DFT results

DFT (PBEsol) gives Tl3V5O14 (P31m) a formation energy per atom of -2.06 eV per atom.
r2SCAN+D4 predicts that NbNBr2 (Imm2) has a crystal density of 4.51 g/cm³ and a decomposition energy (negative if stable) of 283 meV/atom.
r2SCAN meta-GGA gives rock-salt ZrN (Fm-3m) a ħω_p (r²SCAN) of 8.90 eV, a ρ(300 K) for 8 nm × 8 nm wire from r2SCAN of 20.8 μΩ·cm, a phonon-limited electrical resistivity at 77 K from the Ziman formula of 1.39 μΩ·cm, a phonon-limited temperature coefficient of resistivity α (r2SCAN, 300 K) of 0.42 % per K, a r2SCAN Drude scattering time τ at 300 K of 4.3 fs and a r2SCAN electrical resistivity anisotropy ratio (max/min) of 1. As measured, ZrN (Fm-3m) has a plasma energy of 8.07 eV (at room temperature, by spectroscopic ellipsometry, on an epitaxial film).
r2SCAN meta-GGA predicts that Pd4CuInGe (P4/mmm) has a crystal density of 10.21 g/cm³, a cohesive energy (E_coh) of 4.25 eV per atom and a density of states at the Fermi level of 0.194 per eV per atom.
r2SCAN+D4 predicts that ScOI (P21/c) has a wavenumber of the lowest optical phonon at the Γ point of 12 cm^-1 and a highest Γ-point phonon frequency including LO–TO splitting of 597 cm^-1.
r2SCAN meta-GGA predicts that Na2BH4 (P21/m) has a decomposition energy (negative if stable) of 67 meV/atom and a density of states at the Fermi level of 0.10 per eV per atom.
r2SCAN+rVV10 predicts that CaCN2 (R-3m) has a crystal density of 2.32 g/cm³, a decomposition energy (negative if stable) of -451 meV/atom and a cohesive energy (E_coh) of 5.94 eV per atom. Experiment gives it a density of 2.29 g/cm³ (hexagonal, 298 K).
r2SCAN meta-GGA predicts that KYCu2O4 (P4/mmm) has a formation energy per atom of -1.89 eV per atom.